Task: estimate the HSE06@PBE result for the (010) surface of GeSiO4 (space group P21212) (9.4 Å film).
Answer: theoretical bandgap 4.99 eV

Task: estimate the PBE+U result for O3-NaCoO2 (space group R-3m).
Answer: theoretical bandgap 2.22 eV

Task: estimate the DFT-PBEsol result for the (001) rutile GeO<sub>2</sub> surface (space group P4<sub>2</sub>/mnm) (4.3-Å-thick slab) (remark: doubtful).
Answer: theoretical bandgap 0.67 eV
Experiment gives bulk GeO2 (rutile, P42/mnm) a band gap of 4.68 eV.

Q: What does DFT (LDA) give for TaAsCl (space group R3m)?
A: The theoretical bandgap is 0.00 eV.

Task: estimate the revTPSS result for a freestanding sheet of Ge<sub>4</sub>STe<sub>3</sub>.
Answer: theoretical bandgap 0.70 eV

Task: estimate the DFT-PBEsol result for CNTi<sub>4</sub> (space group F222).
Answer: theoretical bandgap 0.00 eV

Q: What does PBE0@PBE give for the (11-20) CdMgTe<sub>3</sub>Zn surface (space group P3m1) (4.5-Å-thick slab)?
A: The theoretical bandgap is 3.76 eV.

Task: estimate the PBE0@PBE result for the (11-20) CuPt-ordered AsGa<sub>2</sub>P surface (7.8-Å-thick slab).
Answer: theoretical bandgap 2.38 eV
As measured, bulk AsGa2P (alloy, F-43m) has a band gap of 2.0 eV (300 K).

Task: estimate the DFT-PBE result for the (100) MoNbW surface (space group Fmm2) (7.9-Å-thick slab).
Answer: theoretical bandgap 0.00 eV

Task: estimate the DFT-PBEsol result for a sheet of orthorhombic GeS (space group Pnma) (2 layers).
Answer: theoretical bandgap 1.41 eV
Experimentally, GeS (Pnma) has a band gap of 1.6 eV (nanostructure, 60 layers, absorption edge).

Q: What does PBE+D3(BJ) give for the (010) InTe surface (space group C2/m) (8.9-Å-thick slab)?
A: The theoretical bandgap is 0.55 eV.
When bulk InTe (tetragonal TlSe-type, I4/mcm) is measured, the band gap is 0.4 eV (77 K, scanning tunnelling spectroscopy).

Task: estimate the revPBE result for BiRh<sub>2</sub>SbZr<sub>2</sub> (space group R3m).
Answer: theoretical bandgap 1.06 eV

Q: What does HSE06@PBE give for Al<sub>2</sub>As<sub>5</sub>GaInSb (space group Cm)?
A: The theoretical bandgap is 0.71 eV.

Task: estimate the RPBE result for the (110) facet of tetrataenite (FeNi) (5.3-Å-thick slab).
Answer: theoretical bandgap 0.00 eV

Q: What does HSE06@PBE give for the (110) chalcopyrite GaLiSe<sub>2</sub> surface (4.2-Å-thick slab)?
A: The theoretical bandgap is 3.52 eV.
In experiments on bulk GaLiSe2 (I-42d), the band gap is 3.4 eV (powder, optical band gap).

Task: estimate the rev-vdW-DF2 result for CdCl2-type Cl<sub>2</sub>Co (space group R-3m) (remark: doubtful: the gap is so narrow that the bands may be crossed or inverted).
Answer: theoretical bandgap 0.11 eV
As measured, Cl2Co (R-3m) has an optical gap of 3.35 eV (single crystal, charge-transfer absorption edge).

Task: estimate the DFT-PBEsol result for CuGeN<sub>4</sub>Sc<sub>2</sub> (space group P-6m2).
Answer: theoretical bandgap 0.00 eV

Q: What does HSE06@PBE give for the (100) MgO<sub>2</sub>Zn surface (space group Pmn2<sub>1</sub>) (4.9-Å-thick slab)?
A: The theoretical bandgap is 3.98 eV.
As measured, Mg0.5Zn0.5O (alloy) has a band gap of 4.5 eV (film, metastable solid solution).

Task: estimate the LAK result for the (010) O<sub>5</sub>Ta<sub>2</sub> surface (space group Pmmn) (19.7-Å-thick slab).
Answer: theoretical bandgap 1.59 eV
Experiment gives bulk O5Ta2 (phase not stated) a band gap of 3.9 eV.

Task: estimate the DFT-PBE result for GaInO<sub>3</sub> (space group R-3).
Answer: theoretical bandgap 1.83 eV
In experiments on GaInO3 (β-Ga2O3 type, C2/m), the band gap is 3.3 eV (approximate).

Task: estimate the HSE06@PBE result for monoclinic O<sub>2</sub>Zr.
Answer: theoretical bandgap 5.58 eV
Measurements on it find a band gap of 5.5 eV.

Task: estimate the DFT-r2SCAN result for the (100) surface of Ga4AlSb5 (space group Imm2) (8.8 Å film).
Answer: theoretical bandgap 0.89 eV
When Al0.2Ga0.8Sb (alloy, F-43m) is measured, the band gap is 0.94 eV (300 K, cast ingot, p-type 8.6e17 to 2.8e18 cm-3, optical).

Q: What does HSE06@PBE give for the (010) surface of Al6As4SbP (space group Cm) (12.3 Å film)?
A: The theoretical bandgap is 1.52 eV.

Task: estimate the WC result for the (100) MgO<sub>3</sub>Zn<sub>2</sub> surface (space group Cmc2<sub>1</sub>) (9.7-Å-thick slab).
Answer: theoretical bandgap 2.04 eV
As measured, MgO3Zn2 (alloy, P63mc) has a band gap of 3.99 eV (film, optical transmission).